Compound	Space group	Case	Method	Remark	Result	observed
HFeO2	P1	neutral vacancy on the O sublattice (site 3 of 4), 32 atoms/cell	DFT-HSE06	-	calculated largest energy gap near the Fermi level 3.396 eV; calculated E_LUMO − E_HOMO 3.396 eV; total magnetic moment per cell 0.000 Bohr magnetons; maximum spin magnetic moment on a single atom 4.125 Bohr magnetons	-
CaNi4O8	R-3m	S substituting for O (site 1 of 2), 1 in 16	DFT-HSE06	-	calculated largest energy gap near the Fermi level 1.387 eV; calculated E_LUMO − E_HOMO 1.387 eV; total magnetic moment per cell 4 Bohr magnetons; maximum spin magnetic moment on a single atom 1.702 Bohr magnetons	-
Ga2AlSb3	Pmm2	neutral Al antisite on the Ga site (site 2 of 3), 24 atoms/cell	DFT-r2SCAN	-	calculated largest energy gap near the Fermi level 0.730 eV; calculated E_LUMO − E_HOMO 0.730 eV	-
CaSiF6	Fm-3m	neutral Si vacancy, 32-atom cell	DFT-HSE06	doubtful: the run may have ended in a false, metastable or unconverged electronic or spin state	calculated largest energy gap near the Fermi level 6.031 eV; calculated E_LUMO − E_HOMO 1.174 eV	-
W8Sn4TeS15Se8	P1	-	optB86b-vdW	-	calculated largest energy gap near the Fermi level 0.356 eV; calculated E_LUMO − E_HOMO 0.356 eV	-
CaTl2O4	Cmcm	-	DFT-r2SCAN	-	calculated largest energy gap near the Fermi level 0.374 eV; calculated E_LUMO − E_HOMO 0.374 eV	-
rhombohedral KNbO3	R3m	Zn substituting for Nb, 1 in 7	DFT (LDA)	-	calculated largest energy gap near the Fermi level 2.356 eV; calculated E_LUMO − E_HOMO 0.000 eV	-
Hg3Zn5S5Se3	P3m1	neutral vacancy on the Hg sublattice (site 3 of 3), 48 atoms/cell	r2SCANh	doubtful: the k-mesh, or the interpolation on it, may be too coarse	calculated largest energy gap near the Fermi level 0.424 eV; total magnetic moment per cell 0.000 Bohr magnetons; maximum spin magnetic moment on a single atom 0.113 Bohr magnetons	-
hexagonal La2O3	-	neutral Li interstitial, 30 atoms/cell	DFT-HSE06	-	calculated largest energy gap near the Fermi level 4.070 eV; calculated E_LUMO − E_HOMO 0.424 eV; total magnetic moment per cell 1 Bohr magnetons; maximum spin magnetic moment on a single atom 0.102 Bohr magnetons	undoped La2O3 (P-3m1): band gap = 6.0 eV (indirect, approximate)
BaH5O3Br	P4/nmm	S substitutional on Br, 1-in-4 replacement	DD-RSH-CAM	doubtful	calculated largest energy gap near the Fermi level 3.788 eV	-
CdHgZn2S4	Pm	-	sX-LDA	-	calculated largest energy gap near the Fermi level 1.543 eV; calculated E_LUMO − E_HOMO 1.543 eV	-
BaNi2V2O8	R-3	-	DD-r2SCANH	-	calculated largest energy gap near the Fermi level 4.640 eV; calculated E_LUMO − E_HOMO 4.640 eV; maximum spin magnetic moment on a single atom 1.743 Bohr magnetons	ordered moment = 1.55 μB (for Ni, at 8 K, by neutron diffraction, on a powder)
TlTaF6	R-3m	neutral vacancy on the F sublattice, 24 atoms/cell	DFT-r2SCAN	-	calculated largest energy gap near the Fermi level 3.355 eV; calculated E_LUMO − E_HOMO 1.378 eV	-
GaF3	R-3c	neutral F vacancy, 32-atom cell	CAM-B3LYP	-	calculated largest energy gap near the Fermi level 5.731 eV; calculated E_LUMO − E_HOMO 3.959 eV; total magnetic moment per cell 1 Bohr magnetons; maximum spin magnetic moment on a single atom 0.172 Bohr magnetons	undoped GaF3 (R-3c): band gap = 9.8 eV
MgAg2SiTe4	I-42m	-	RS-DDH	-	calculated largest energy gap near the Fermi level 1.301 eV; calculated E_LUMO − E_HOMO 1.301 eV	-
Ge2N2O	Cmc21	-	DFT (LDA)	-	calculated largest energy gap near the Fermi level 2.843 eV; calculated E_LUMO − E_HOMO 2.843 eV	-
GaAlTe2	P-6m2	Si substitutional on Ga, 1-in-8 replacement	DFT-r2SCAN	-	calculated largest energy gap near the Fermi level 0.531 eV; calculated E_LUMO − E_HOMO 0.000 eV	-
InGaSe2	Pmma	Cd substitutional on In, 1-in-8 replacement	TASK	doubtful: the moment doesn't fit the electron count, so bands are partly filled on this k-mesh	calculated largest energy gap near the Fermi level 1.376 eV; calculated E_LUMO − E_HOMO 0.000 eV	-
double perovskite Sr2AlTaO6	Fm-3m	-	evGW@r2SCAN	-	calculated largest energy gap near the Fermi level 6.094 eV; calculated E_LUMO − E_HOMO 6.094 eV	-
Ag3PSe4	Pmn21	Be substitutional on P, 1-in-4 replacement	DFT-PBEsol	-	calculated largest energy gap near the Fermi level 0.444 eV; calculated E_LUMO − E_HOMO 0.000 eV	-
S	P32	substitutional Mg atom (site 1 of 2), 1-in-27 replacement	HSE06+D3(BJ)	-	calculated largest energy gap near the Fermi level 2.651 eV; calculated E_LUMO − E_HOMO 2.651 eV	undoped S (Fddd): band gap = 2.65 eV (298 K)
BeCdGe2P4	I-4	-	DFT-HSE06	-	calculated largest energy gap near the Fermi level 1.718 eV; calculated E_LUMO − E_HOMO 1.718 eV	-
InAl3As4	P3m1	neutral vacancy on the Al sublattice (site 3 of 3), 32 atoms/cell	DD-r2SCANH	-	calculated largest energy gap near the Fermi level 1.492 eV; calculated E_LUMO − E_HOMO 0.000 eV	-
Y2ZnO4	C2/m	Bi substituting for Y (site 2 of 2), 1 in 8	HISS	-	calculated largest energy gap near the Fermi level 4.527 eV; calculated E_LUMO − E_HOMO 4.527 eV	-
NaAgGa2S4	I-4	-	DFT-HSE06	-	calculated largest energy gap near the Fermi level 2.973 eV; calculated E_LUMO − E_HOMO 2.973 eV	-
CsKMgPb	P21/m	-	r2SCAN+rVV10	-	calculated largest energy gap near the Fermi level 0.385 eV; calculated E_LUMO − E_HOMO 0.385 eV	-
HfTi5N4O6	Cm	-	DFT-HSE06	-	calculated largest energy gap near the Fermi level 2.931 eV; calculated E_LUMO − E_HOMO 2.931 eV	-
Ga3SiCN3	Pm	neutral vacancy on the C sublattice, 32 atoms/cell	DSH	-	calculated largest energy gap near the Fermi level 1.680 eV; calculated E_LUMO − E_HOMO 1.060 eV; total magnetic moment per cell 2 Bohr magnetons; maximum spin magnetic moment on a single atom 0.100 Bohr magnetons	-
cubic Hf3N4	-	Y substitutional on Hf, 1-in-12 replacement	DFT-HSE06	doubtful: the k-mesh, or the interpolation on it, may be too coarse	calculated largest energy gap near the Fermi level 1.924 eV	undoped Hf3N4 (I-43d): band gap = 1.8 eV (at an unstated temperature, by x-ray absorption and emission)
Ba2CrNbO6	Fm-3m	neutral vacancy on the O sublattice, 40 atoms/cell	DFT-HSE06	not the ground state; doubtful	calculated largest energy gap near the Fermi level 0.777 eV	-
In3GaP4	P-4m2	Ge substitutional on Ga, 1-in-4 replacement	DFT-HSE06	-	calculated largest energy gap near the Fermi level 1.009 eV; calculated E_LUMO − E_HOMO 0.000 eV	In0.75Ga0.25P (P63mc): band gap = 1.6 eV (nanostructure, 10 K, photoluminescence assigned to band-to-band emission)
In5GaTeSe5	P3m1	Cd substitutional on Ga, 1-in-4 replacement	HISS	-	calculated largest energy gap near the Fermi level 0.869 eV; calculated E_LUMO − E_HOMO 0.076 eV; total magnetic moment per cell 1 Bohr magnetons; maximum spin magnetic moment on a single atom 0.118 Bohr magnetons	-